Task: estimate the r2SCAN result for rhombohedral Al2B5 [R-3m].
Answer: volume 8.5 Å³ per atom

As measured, TiSb2 (I4/mcm) has a volume of 21.42 Å³/atom (293 K, diffraction).
Q: What does r2SCAN+rVV10 give for TiSb2 [I4/mcm]?
A: The volume is 21.4 Å³ per atom.

Task: estimate the r2SCAN result for Ga2GeAs [P-4m2].
Answer: volume 22.9 Å³ per atom

Q: What does HSEsol give for orthorhombic CsSr2I5 [Cmcm]?
A: The volume is 47.0 Å³ per atom.

Task: estimate the r2SCAN+rVV10 result for monoclinic CsGe2I5 [C2/m].
Answer: volume 40.1 Å³ per atom

In experiments on WC (P-6m2), the volume is 10.38 Å³/atom (300 K, diffraction).
Q: What does PBEsol give for hexagonal WC [P-6m2]?
A: The volume is 10.3 Å³ per atom.

Task: estimate the r2SCAN+rVV10 result for rhombohedral MgTeS3 [R3c].
Answer: volume 22.6 Å³ per atom

Task: estimate the r2SCAN+rVV10 result for hexagonal VWReSe3S3 [P63].
Answer: volume 19.1 Å³ per atom

Q: What does r2SCAN give for Sc2TlC [P63/mmc]?
A: The volume is 18.6 Å³ per atom.

Q: What does r2SCAN give for tetragonal LuMgAu2Sn2 [P-4m2]?
A: The volume is 23.3 Å³ per atom.

Q: What does r2SCAN give for hexagonal Ti2NbB6 [P6/mmm]?
A: The volume is 8.8 Å³ per atom.

Q: What does HSE06+D3 give for orthorhombic YIrSe2S [Pnma]?
A: The volume is 18.9 Å³ per atom.

Q: What does r2SCANh give for tetragonal BaOsIrB2 [I-4m2]?
A: The volume is 18.1 Å³ per atom.

Q: What does r2SCAN give for monoclinic Ba8Pd3Pt2 [C2/m]?
A: The volume is 41.9 Å³ per atom.

Task: estimate the HSEsol result for triclinic K3As4OBr2Cl4F7 [P1].
Answer: volume 24.9 Å³ per atom

Task: estimate the r2SCAN result for triclinic TlLa2VMo2O12 [P-1].
Answer: volume 15.0 Å³ per atom